DFT results

Calculations on monoclinic ordered GeSe0.25Te0.75 in #6 (under an applied pressure of 4 GPa) with LDA yield an atomic volume of 23.2 Å^3/atom.

Calculations on SnGe in Pmma with mBEEF yield an atomic volume of 29.0 Å^3/atom.

With revTPSS, we obtain for rhombohedral SrHfS3 in #148 an atomic volume of 25.3 Å^3/atom.

With r2SCAN+D3(BJ), we obtain for TaMo2S3Se3 in Cm an atomic volume of 19.6 Å^3/atom.

With BEEF-vdW, we obtain for cubic ScB12 (under an applied pressure of 6 GPa) an atomic volume of 7.6 Å^3/atom. In the lab, ScB12 (Fm-3m) at ambient pressure shows a volume of 7.80 Å³/atom (diffraction).

Calculations on CsCl-type TaRu (under an applied pressure of 3 GPa) with PBEsol yield an atomic volume of 15.3 Å^3/atom. Measurements on TaRu (Pm-3m) at ambient pressure find a volume of 16.19 Å³/atom (diffraction).

With r2SCAN, we obtain for trigonal RbNaRuF6 in #149 an atomic volume of 18.3 Å^3/atom.

With MACE-MPA-0 (machine-learned potential), we obtain for cubic CrGa in #221 an atomic volume of 14.5 Å^3/atom. Measurements on CrGa (R-3m) find a volume of 13.78 Å³/atom (diffraction).

With PET-OMat-S (machine-learned potential), we obtain for rhombohedral Hf2Mn3Fe in #166 an atomic volume of 14.1 Å^3/atom.

Calculations on triclinic Sn6H16O4P2 in #2 ((100) biaxial strain, ε = +1.5%) with rVV10 (remark: doubtful: it relaxed to a cell whose proportions differ from the given one's by over 8%) yield an atomic volume of 15.2 Å^3/atom.

With HSE06, we obtain for double perovskite Ba2CdWO6 in #225 an atomic volume of 14.6 Å^3/atom.

Calculations on tetragonal NbMoW2Ru4Co8 in #107 with r2SCAN yield an atomic volume of 12.4 Å^3/atom.